Calculated properties

| crystal | symmetry | case | functional | remark | result | expt. |
|---|---|---|---|---|---|---|
| Ba5SrTi4O14 | Amm2 | at 3 GPa | PBEsol+U | doubtful | hole mass (harmonic mean over directions) 1.271 m_e | - |
| MnFeGe | Pmmn | - | DFT (LDA) | - | density of states within about 0.2 eV of the Fermi level 0.716 states/eV per atom; spin polarisation near the Fermi level -23.53 %; shear modulus (Hill average) 59.86 GPa; Young's modulus (Hill average) 160.4 GPa; largest spin moment on one atom 2.462 μB; magnetocrystalline anisotropy (positive for an easy axis) -0.047 meV/atom | - |
| IrMo | Pnma | [001] axis strained uniaxially by -2% | DFT-r2SCAN | - | longest distance from Ir to its first shell of neighbours 2.809 Å; mean transverse strain 0.576 % | - |
| post-perovskite ferric oxide | - | - | DFT-r2SCAN | - | volume 9.6 Å³/atom | Fe2O3 (R-3c): volume 10.06 Å³/atom (diffraction) |